Hf4CN [Cmmm]; DFT-HSE06 (remark: without LO-TO splitting); highest optical phonon frequency at Γ 649 cm^-1
ZrFeRhGa [F-43m], under an applied pressure of 9 GPa; DFT (LDA); density of states within about 0.2 eV of the Fermi energy 0.159 states/eV per atom; avg. Fermi velocity vF 3.016 10⁵ m/s
KBrF2 [P63/mmc]; DFT-PBEsol; calculated E_gap 2.59 eV
TiNbNi8Ga2 [P-1]; DFT-r2SCAN (remark: doubtful: the average over energy may be far from the value at the Fermi level itself, and can even change the other way); density of states within about 0.4 eV of the Fermi energy 0.650 states/eV per atom
ordered Ga0.25In0.75As [P-3m1]; SevenNet-l3i5 (machine-learned potential) (remark: without LO-TO splitting); highest optical phonon frequency at Γ 119 cm^-1
Ga2AlP2Bi [I-4m2]; mBJ (remark: doubtful); direction-averaged hole mass mh (harmonic mean) 0.174 m_e
BaIrSiO6 [P312], uniaxial strain ∥ [11-20]: +1%; DFT-PBEsol (remark: doubtful); strain-induced change in total energy 0.444 meV per atom; axial stress under uniaxial loading (tensile positive) 1.149 GPa
LuScNb2O8 [I-4m2]; HSE06+BSE (remark: doubtful); binding energy of the lowest zero-momentum exciton 0.488 eV; n(589 nm) with excitonic effects 2.148
YSc3Ag4 [P4/mmm]; MS-B86bl (remark: doubtful: it includes the strain energy of another functional's geometry); enthalpy of formation -0.36 eV per atom
NaInS2 [R3m]; DFT-r2SCAN; calculated Eg^dir 2.558 eV
NiSbO2 [C2221], uniaxial strain ∥ [100]: +3%; DFT-PBEsol (remark: without LO-TO splitting); highest optical phonon frequency at Γ 524 cm^-1
W2CuAl5 [P4/mmm]; PET-OMAD-S (machine-learned potential); average volume per atom 14.4 A^3/atom
Ba2ZnF6 [P-3m1], +0.75% uniaxial strain along [0001]; mBJ; calculated E_gap 7.55 eV
ZrNb2Si2C5 [R3m]; r2SCAN+SOC; density of states within about 0.2 eV of the Fermi energy 0.357 states/eV per atom
Hf2N2Se [P63/mmc], +1.5% biaxial strain in the (0001) plane; DFT-HSE06; calculated Eg^dir 2.676 eV; strain-induced change in total energy 7.341 meV per atom; half-trace of the in-plane stress tensor (compression negative) 5.121 GPa
ordered Cd0.8Zn0.2S0.2Te0.8 [R3m], (11-20) in-plane biaxial strain of -1.5%; DFT-r2SCAN; strain-induced change in total energy 3.344 meV per atom; half-trace of the in-plane stress tensor (compression negative) -1.122 GPa
Y2PTe [R-3m]; DFT-r2SCAN; lattice constant a 4.126 Å; cell length c 21.12 Å; ρ_calc 5.381 g/cc; avg. NN distance rNN 2.888 Å
ordered Ga0.5Al1.5BP3 [P3m1]; DFT-HSE06; calculated E_gap 1.60 eV
AlBN2 [Pm], uniaxial strain ∥ [100]: +2%; RS-DDH; calculated Eg^dir 4.917 eV
NaICl2 [P63/mmc]; PET-OMAD-S+D3(BJ) (machine-learned potential) (remark: without LO-TO splitting); highest optical phonon frequency at Γ 298 cm^-1
Rb3TeO3F3 [R3], on the lattice of Cs3TeO3F3; DFT-HSE06; calculated Eg^dir 4.295 eV
ordered ZnS0.4Se0.6 [Imm2]; DFT-HSE06; calculated E_gap 2.67 eV; vs experimental value: ZnS0.4Se0.6 (alloy, F-43m): band gap 2.83 eV (film, optical transmittance)
CaCuF6 [R-3]; MS1 (remark: doubtful: it includes the strain energy of another functional's geometry); enthalpy of formation -2.15 eV per atom
V2CuS4 [Imm2], under an applied pressure of 10 GPa; MACE-MPA-0 (machine-learned potential); average volume per atom 15.0 A^3/atom
V2CSn [R-3m]; SevenNet-0 (machine-learned potential); isotropic shear modulus μ (Hill approximation) 46.49 GPa; modulus of elasticity (Hill average) 128.1 GPa; elastic constant C11 238.6 GPa; elastic constant C12 158.2 GPa; elastic constant C13 131.0 GPa; elastic constant C33 252.3 GPa
HfZrSSe2Te [P1]; vdW-DF3-opt2; average volume per atom 25.9 A^3/atom
spinel CdIn2O4, (111) in-plane biaxial strain of +1.2%; DFT-r2SCAN; calculated E_gap 1.48 eV
CGa4Cl6O [R3m]; rVV10; lowest zone-centre optic mode frequency (negative when imaginary) -57.25 cm^-1
Sn3S2Se [Immm]; DFT-HSE06; calculated E_gap 0.00 eV
In2GaP3 [I-4m2]; PET-OMAD-S (machine-learned potential); mean κ_lat (T = 300 K) 35.81 W/m·K; κ_lat ⊥ c at 300 K 39.64 W/m·K; average lattice thermal conductivity of the isotopically pure crystal at 300 K 36.58 W/m·K
hexagonal WSi2 [P6222], (10-10) in-plane biaxial strain of +2%; PET-MAD-S 1.6+D3(BJ) (machine-learned potential); lowest zone-centre optic mode frequency (negative when imaginary) 146.3 cm^-1
TaN [P-62m]; DFT-r2SCAN; lattice constant a 5.201 Å; cell length c 2.909 Å; ρ_calc 14.25 g/cc; avg. NN distance rNN 2.082 Å; distance from tantalum to the closest atom in its first coordination shell 2.040 Å; maximum first-shell Ta–neighbour separation r_max 2.164 Å; vs experimental value: a = 5.191, c = 2.906 Å (ε, hexagonal), density 14.1 g/cm³ (hexagonal, directly measured, not X-ray density)